Calculated properties

trigonal Na2SrMnP2O8 (No. 164) by r2SCAN -> effective mass of electrons 0.88 m_e
BaYPdNiO5 (P4mm), at 5 GPa by PBEsol -> electronic DOS in a window of about ±0.2 eV centered on the Fermi energy 0.271 states/eV per atom
hexagonal Pt3C (No. 182) by rSCAN -> volume 13.5 Å^3/atom
Ga2SeS (R3m), +2% biaxial strain in the (0001) plane by LDA (remark: without LO-TO splitting) -> highest optical phonon frequency at Γ 333 cm^-1; vs measured: unstrained GaSe0.5S0.5 (alloy, layered hexagonal, P63/mmc): highest zone-centre phonon = 340 cm⁻¹ (Raman spectroscopy)
monoclinic Ba2CdAuZn4 (No. 6) by r2SCAN -> volume 24.1 Å^3/atom
tetragonal Zr5Se4 (No. 87), uniaxially strained by -1% along [110] by PBEsol -> volume 21.4 Å^3/atom
TiRu3CN3 (P3m1), on the lattice of TiNb3CN3 by rSCAN -> theoretical bandgap energy 0.00 eV
K5PdAgO2 (P4/mmm) by MACE-MPA-0 (machine-learned potential) -> volume 30.4 Å^3/atom